PW91 predicts that NiSb in Fm-3m, No. 225 has a volume of 18 Å³/atom. As measured, NiSb (P63/mmc) has a volume of 17.22 Å³/atom (diffraction).
PET-OMat-S (machine-learned potential) gives In5P4Sb in R3m (-1% biaxial strain in the (11-20) plane) a volume of 28 Å³/atom.
PET-OMAD-S (machine-learned potential) predicts that scheelite-type YAsO4 has a volume of 12 Å³/atom. In the lab, YAsO4 (I41/amd) shows a volume of 12.40 Å³/atom (diffraction).
PET-OMAD-S (machine-learned potential) gives W2MoSi6 in C222 (-0.5% biaxial strain in the (001) plane) a volume of 13 Å³/atom.
DFT-PBE predicts that MgHgO2 in P3m1 has a volume of 15 Å³/atom.
DFT-PBE gives PtRuGeSi in P21, No. 4 (under biaxial strain of -0.75% in the (010) plane) a volume of 14 Å³/atom.
SevenNet-0+D3(BJ) (machine-learned potential) gives InGaY2N4 in P-42m (-0.75% biaxial strain in the (100) plane) a volume of 16 Å³/atom.
PET-OMat-S+D3(BJ) (machine-learned potential) predicts that Sc2O3 in R3m has a volume of 12 Å³/atom. In experiments on Sc2O3 (Ia-3), the volume is 11.80 Å³/atom (diffraction).
rev-vdW-DF2 predicts that BiSbSeTe2 in Cm has a volume of 33 Å³/atom.
PET-OMat-S+D3(BJ) (machine-learned potential) gives Y2Al3B3N8 in Pm a volume of 10 Å³/atom.
DFT-PBE predicts that FeB-type TiSi in Pnma, No. 62 (under biaxial strain of -1.5% in the (001) plane) has a volume of 15 Å³/atom.
MACE-MPA-0 (machine-learned potential) gives BiTaK2O6 in Fm-3m, No. 225 a volume of 14 Å³/atom.